DFT results

WSSe, neutral Se vacancy (site 3 of 3) in a sheet, 27-atom cell by PW91 (remark: doubtful) → E_vac − E_VBM 5.57 eV
α-quartz GeO2(0001) surface (P3_121), slab thickness = 7.5 Å by DFT-LDA → E_vac − E_VBM 8.46 eV
WTa(010) surface (Cmmm), slab thickness = 9.3 Å by vdW-DF-cx (remark: doubtful: it includes the strain energy of another functional's geometry) → surface energy γ 3.29 J/m^2
NbCrSe4 (Pmn2_1) by rev-vdW-DF2 → net magnetization 0.41 Bohr magnetons per atom
Pd2Rh(0001) surface (P-3m1), slab thickness = 20.2 Å by DFT (PBE) → DOS within ~0.2 eV of E_F 2.073 states/eV per atom
α-SnS by DFT (PBE) → length of lattice vector a 11.51 Å, b-axis lattice constant 4.027 Å, length of lattice vector c 4.438 Å, D_calc 4.868 g/cc, mean nearest-neighbour distance 2.650 Å, shortest nearest-neighbor distance 2.650 Å; vs experimental value: a = 11.188, b = 3.977, c = 4.318 Å (295 K, powder XRD, on the paper's own axes), density 5.08 g/cm³ (288 to 298 K)
olivine FeLiAsO4 (Pnma) by r2SCAN meta-GGA (remark: not the ground state) → volume 11.1 A^3/atom
Rh5Ru(100) surface (C2/m), slab thickness = 5.7 Å by DFT (PBEsol) → DOS within ~0.2 eV of E_F 1.341 states/eV per atom
ordered Hf0.5Zr0.5N(11-20) surface (P-6m2), slab thickness = 6.3 Å by DFT (PBE) (remark: doubtful: it includes the strain energy of another functional's geometry) → surface energy γ 2.50 J/m^2
Hf2CO(10-10) surface (R-3m), slab thickness = 3.7 Å by DFT (PBEsol) → surface energy γ 2.62 J/m^2
Al4B4N4As3P (P-6m2) by PBE+D3(BJ) → bulk modulus B 80 GPa
Cu2ThSi2(100) surface (P4/nmm), slab thickness = 8.2 Å by MACE-MPA-0 (machine-learned potential) → surface energy γ 1.26 J/m^2
Nb3Zr (Cmmm) by ADP (force field) (remark: doubtful: it relaxed to a cell whose proportions differ from the given one's by over 8%) → volume 18.9 A^3/atom
InSc2Y2N5 (I4mm) by MACE-MPA-0+D3(BJ) (machine-learned potential) → VRH shear modulus G 128.2 GPa, Hill-averaged Young's modulus 310.8 GPa, C11 372.1 GPa, C12 85.36 GPa, C13 99.96 GPa, C33 307.7 GPa
Sb4SeS3I4 (Pm) by DFT-LDA → CBM effective mass 0.38 m0
HfZnO3 (R3c) by SevenNet-l3i5 (machine-learned potential) → volume 11.9 A^3/atom
Al2GaIn2As5(010) surface (Cm), slab thickness = 8.3 Å by HSE06@PBE → E_vac − E_VBM 5.50 eV
orthorhombic NiGe(010) surface (Pnma), slab thickness = 6.9 Å by r2SCAN meta-GGA → WF 4.69 eV
Au3InO2(0001) surface (R-3m), slab thickness = 13.5 Å by DFT (PBEsol) → mean nearest-neighbour distance 2.080 Å, film thickness (nucleus to nucleus) 11.44 Å, shortest nearest-neighbor distance 2.011 Å
Cu2Th (P6/mmm) by DFT (PBEsol) → bulk modulus B 107 GPa
SnGe3S2Se6, two-dimensional crystal by PET-MAD-S 1.6 (machine-learned potential) → formation energy per atom -0.21 eV atom⁻¹
Pd2LaGe2(100) surface (I4/mmm), slab thickness = 8.7 Å by PET-OMAD-S (machine-learned potential) → surface energy γ 1.06 J/m^2
fluorite-type CoSi2 (Fm-3m) by DFT (PBE) → formation energy per atom -0.45 eV atom⁻¹; vs experimental value: formation enthalpy -98.7 kJ/mol (powder, 298 K, Knudsen effusion mass spectrometry)
GaInAg2Se4(100) surface (I-4), slab thickness = 9.0 Å by PET-OMat-S+D3(BJ) (machine-learned potential) → surface energy γ 0.73 J/m^2